Calculated properties

* VAg3 (space group No. 139): WC (remark: not the ground state) total magnetic moment per atom 0.7 μ_B/atom
* KNaPuCl6 (space group No. 8), +2% biaxial strain parallel to (001): HSE06 total magnetic moment per atom 0.4 μ_B/atom
* LaMn2SiN (space group No. 63): r2SCAN total magnetic moment per atom 0.0 μ_B/atom
* TiNb3S4Se4 (space group No. 156), P = 1.5 GPa: HISS total magnetic moment per atom 0.2 μ_B/atom
* MgVO3 (space group No. 148), ferromagnetically ordered: r2SCAN-L total magnetic moment per atom 0.2 μ_B/atom
* MnAl (space group No. 74), ferromagnetically ordered: optB86b-vdW total magnetic moment per atom 0.6 μ_B/atom
* CrAu6In (space group No. 123), ferromagnetically ordered: rSCAN total magnetic moment per atom 0.5 μ_B/atom
* BaMn2PSb (space group I4mm), spins alternating (110) planes: PBEsol total magnetic moment per atom 0.4 μ_B/atom
* VMnAl2 (space group P4/mmm), -3% biaxial strain in the (001) plane: HSE06 total magnetic moment per atom 0.9 μ_B/atom
* Er2CF2 (space group No. 164): r2SCAN total magnetic moment per atom 1.2 μ_B/atom
* Fe3Pt2Pd (space group No. 74), ferromagnetically ordered: r2SCAN total magnetic moment per atom 1.8 μ_B/atom
* KNdO2 (space group No. 166), +1.5% biaxial strain parallel to (10-10): PBEsol+SOC total magnetic moment per atom 0.7 μ_B/atom
* AlB2-type CrB2 (space group No. 191): r2SCAN total magnetic moment per atom 0.7 μ_B/atom
* Co4Cu3 (space group No. 139), under uniaxial strain of -3% in the [100] direction: HSE06 (remark: doubtful: the cells may be in different spin or electronic states, so their differences needn't come from the stated change) total magnetic moment per atom 1.1 μ_B/atom
* DyInSe2 (space group No. 166): HSE06 total magnetic moment per atom 1.2 μ_B/atom
* VFeAs2 (space group No. 26): HSE06 total magnetic moment per atom 0.8 μ_B/atom
* MnFe3Ni8 (space group No. 69), under +1.5% shear between [001] and [010]: HSE06 total magnetic moment per atom 1.6 μ_B/atom
* Cr8Co (space group I4/mmm): PBEsol total magnetic moment per atom 0.3 μ_B/atom
* AmNTe (space group No. 129): LDA (VWN) total magnetic moment per atom 1.6 μ_B/atom
* Mn3Fe2Co3 (space group No. 25): r2SCAN (remark: doubtful) total magnetic moment per atom 0.2 μ_B/atom
* CrPd4Au3 (space group No. 139): TM total magnetic moment per atom 0.4 μ_B/atom
* Mn4CoAl5 (space group No. 123): SCAN total magnetic moment per atom 1.1 μ_B/atom
* Co4Ag3Al (space group No. 8), ferromagnetically ordered: LDA total magnetic moment per atom 0.7 μ_B/atom
* UBi (space group Fm-3m): PBEsol+SOC total magnetic moment per atom 1.1 μ_B/atom
* AlB2-type MnB2 (space group No. 191): PBEsol+SOC total magnetic moment per atom 0.0 μ_B/atom; vs experiment: saturation moment per atom = 0.0633 μB (AlB2 type)
* CoPd3 (space group No. 129), in the CoNi3 lattice: PBEsol total magnetic moment per atom 0.4 μ_B/atom; vs experiment: unstrained CoPd3 (alloy, Fm-3m): saturation moment per atom = 0.85 μB (magnetic induction)
* Ca2CuF8 (space group C2/m), +3% biaxial strain in the (010) plane: PBEsol total magnetic moment per atom 0.1 μ_B/atom
* CrRuP (space group No. 62), +2.4% biaxial (001) strain at constant perpendicular cell length: HLE16 total magnetic moment per atom 0.0 μ_B/atom
* MgNi2Ga (space group No. 225), in the MgPd2Ga lattice: PBEsol (remark: doubtful) total magnetic moment per atom 0.0 μ_B/atom
* Ni3In (space group P63/mmc), -2.4% uniaxial strain along [0001], other dimensions held: PBEsol total magnetic moment per atom 0.1 μ_B/atom
* CoSnO3 (space group No. 148): LDA+SOC total magnetic moment per atom 0.6 μ_B/atom
* VP2O6F2 (space group No. 147): r2SCAN total magnetic moment per atom 0.1 μ_B/atom